Simulation summary

HSE06@PBE gives Hf1 Li8 O6 [R-3] ((0001) in-plane biaxial strain of +2%) a computed smallest direct gap of 6.887 eV.

LDA (VWN) predicts that K1 O2 Sc1 [R-3m] (+1.6% (0001) biaxial strain, out-of-plane dimension fixed) has a computed smallest direct gap of 3.908 eV.

LDA predicts that Cd2 S3 Zn1 [Imm2] (1.5 GPa) has a computed smallest direct gap of 1.046 eV.

PBE0 predicts that ordered PbZr0.5Ti0.5O3 [Amm2] (remark: doubtful: the step to a band edge, which was taken from another method's bands, may not hold here) has a computed smallest direct gap of 4.269 eV.

r²SCAN+rVV10 predicts that β-InSe [P63/mmc] (+1.5% biaxial strain in the (0001) plane) has a computed smallest direct gap of 0.485 eV. In experiments on InSe (P63/mmc), the band gap is 1.34 eV (as the energy of the lowest free exciton, at 17 K, by optical absorption, on a single crystal).

HSE06@PBE gives Ca2TeO5 [C2/c] (on the lattice of Pb2TeO5) a computed smallest direct gap of 3.829 eV.

HSE06@PBE predicts that Sr2InTaO6 [I4/m] has a computed smallest direct gap of 6.088 eV. In experiments on Sr2InTaO6 (P21/c), the band gap is 3.84 eV (powder, diffuse reflectance).

HSE06@PBE predicts that ordered Mg0.5Zn0.5Se [P63mc] has a computed smallest direct gap of 2.491 eV.